r2SCAN meta-GGA run on Al₈Ir (I4/mmm, #139), under 20 GPa pressure finished: cell volume per atom = 13.4 Å³/atom
PET-OMat-S (machine-learned potential) run on Al₃Co₂Cu (I4/mmm, #139) finished: cell volume per atom = 12.1 Å³/atom
HISS run on AgPt₄Ca (F4̄3m, #216) finished: cell volume per atom = 17.7 Å³/atom
r2SCAN meta-GGA run on eta-Mn3N2 (I4/mmm), spins alternating (100) planes finished: cell volume per atom = 10.6 Å³/atom
HISS+SOC run on Ru₃PtZr₂Si₄ (P4̄m2, #115) finished: cell volume per atom = 15.3 Å³/atom
GFN1-xTB (tight binding) run on AuRh7 (Fm-3m), +2.4% uniaxial strain along [110] finished: cell volume per atom = 14.8 Å³/atom
r2SCAN meta-GGA run on SnMg₂SiN₄ (I4̄2m, #121) finished: cell volume per atom = 12.1 Å³/atom
PET-MAD-S 1.6 (machine-learned potential) run on Y₆As₅S (C2/m, #12) finished: cell volume per atom = 24.1 Å³/atom
DFT-LDA run on SO₂ (I4₁/amd, #141) finished: cell volume per atom = 10.8 Å³/atom; vs lab value: SO2 (Aea2): volume = 18.45 Å³/atom (143 K, diffraction)
vdW-DF-cx run on Zn₂PbSrO₂S₂ (P3m1, #156) finished: cell volume per atom = 19.3 Å³/atom
MACE-MPA-0 (machine-learned potential) run on Ni₄Zr₃Sb₂As₂ (I4̄2m, #121) finished: cell volume per atom = 18.9 Å³/atom
SevenNet-0 (machine-learned potential) run on Ru₂SiGe (P2₁, #4) finished: cell volume per atom = 14.1 Å³/atom
r2SCAN meta-GGA run on CdAg₂SiS₃Te (Pc, #7) finished: cell volume per atom = 24.8 Å³/atom
DFT (PBEsol) run on hexagonal La₂O₃ finished: cell volume per atom = 15.9 Å³/atom; vs lab value: La2O3 (Ia-3): volume = 18.62 Å³/atom (diffraction)
PET-OMat-S (machine-learned potential) run on CaMgSb (I4/mmm), -2% uniaxial strain along [001] finished: cell volume per atom = 26.6 Å³/atom
DFT (PBEsol) run on Ag2HgSnSTe3 (Cm), +0.8% biaxial strain in the (010) plane finished: cell volume per atom = 30.6 Å³/atom